Simulation summary

- RbNiRhS3 in P21/m: r2SCAN shifted to the HSE06 gap refractive index at long wavelengths 2.83, electronic permittivity 8.01, refractive index at 589 nm 3.74, birefringence at long wavelengths 0.737, birefringence at 589 nm 1.736, onset of direct absorption at 1 per μm 2.07 eV
- Nd2ZnMnO6 in C2/m: HSE06 (remark: 4f moments left out) sizes of the largest moments within atomic spheres (Mn) 2.62 μB
- SrSiN2 in C2/c: r2SCAN r2SCAN gap without the coupling 2.83 eV [measured: SrSiN2 (P21/c): band gap 4.2 eV (powder, diffuse reflectance)]
- C20H14N4O4 in P-1: r2SCAN+rVV10 electrons per atom (filled shells, N 2p) 2.7, band centre from the valence band top (filled shells, N 2p) -5.53 eV
- LiBaBi in P63/mmc: r2SCAN+rVV10 shifted to the HSE06 gap refractive index at 589 nm (across c) 4.23, refractive index at 589 nm (along c) 3.96
- Mg2RhSi in P63/mmc: r2SCAN absorption of a small sphere in water (400 to 700 nm) 21 μm²/μm³, absorption of a small sphere in water (700 to 1350 nm) 4.1 μm²/μm³
- Sc2HfSe4 in Cmmm: r2SCAN states at the Fermi level per eV per atom of its element (Sc 3d) 0.78, states at the Fermi level per eV per atom of its element (Hf 5d) 1.18, states at the Fermi level per eV per atom of its element (Se 4p) 0.087
- Ba3Au4Zn2 in C2/m: r2SCAN elastic constant (C11) 57.9 GPa, elastic constant (C12) 41.5 GPa, elastic constant (C13) 33.3 GPa, elastic constant (C22) 75.2 GPa, elastic constant (C23) 41.5 GPa, elastic constant (C33) 62.6 GPa
- Co2ClF3 in C2/m: r2SCAN+U+rVV10 electron mass within layers 29 m_e, electron density of states mass 28 m_e, effective density of conduction states at 300 K 3.7e+21 per cm³, distance to the next conduction band of its spin 0.00 eV, hole mass 1.7 m_e, hole mass within layers 1.1 m_e
- LaNiGaN in P4/nmm: r2SCAN interband ε2 (0.5 eV) 14, interband ε2 (0.75 eV) 17, interband ε2 (1 eV) 14, interband ε2 (1.25 eV) 7.8, interband ε2 (1.5 eV) 6.5, interband ε2 (2 eV) 7.9
- Ca4CeTh3As8 in R-3m: r2SCAN+rVV10 field gradient Vzz (Th) 7.05 ×10²¹ V/m², field gradient's asymmetry (Th) 0.07, quadrupole coupling size (Th) 530 MHz, highest NQR line (Th) 159 MHz
- Tl2PbS2 in P-3m1: r2SCAN+rVV10 electrons per atom (filled shells, Tl 6s) 1.7, band centre from the Fermi level (filled shells, Tl 6s) -5.50 eV, electrons per atom (filled shells, Tl 6p) 1.1, electrons per atom (filled shells, Pb 6s) 1.9, band centre from the Fermi level (filled shells, Pb 6s) -7.63 eV, electrons per atom (filled shells, Pb 6p) 1.5
- TiVF6 in Fm-3m: r2SCAN + SOC spin magnetisation 0.29 T
- LiSeH in Ama2: r2SCAN electron mass (along b) 0.39 m_e, electron mass (along c) 0.42 m_e, electron mass (along a) 0.72 m_e
- Ag2In2Se3S in C2: r2SCAN+rVV10 field gradient Vzz (Ag) 6.98 ×10²¹ V/m², field gradient's asymmetry (Ag) 0.80, field gradient Vzz (In) 1.76 ×10²¹ V/m², field gradient's asymmetry (In) 0.16, quadrupole coupling size (In) 32.9 MHz, highest NQR line (In) 5.47 MHz
- CsHgBr3 in C2/c: r2SCAN+rVV10 nearest neighbours (Hg–Br) 2.52 Å, nearest neighbours (Cs–Br) 3.62 Å